{"compound": "Ba3H2As4O14", "space_group": "#15", "method": "the study of doping limits (r²SCAN, against HSE06's band edges)", "n-type doping limit below the CBM [eV]": 2.07, "Fermi-level limit for hole doping, measured upward from the top of the valence band [eV]": 1.87}
{"compound": "fcc Sr", "method": "r²SCAN+rVV10", "remark": "the magnetic order is undecided", "maximum on-site magnetic moment [μB]": 0.06, "volume magnetization μ0M [T]": 0.04, "absolute DOS spin polarization at EF [%]": 3}
{"compound": "Nd3FeGaSe7", "space_group": "#173", "method": "DFT-HSE06", "remark": "4f levels left out", "computed energy band gap [eV]": 2.35}
{"compound": "LaCu2", "space_group": "P6/mmm", "method": "DFT-r2SCAN", "volume per atom [Å^3/atom]": 20.6, "measured": "volume = 20.81 Å³/atom (diffraction)"}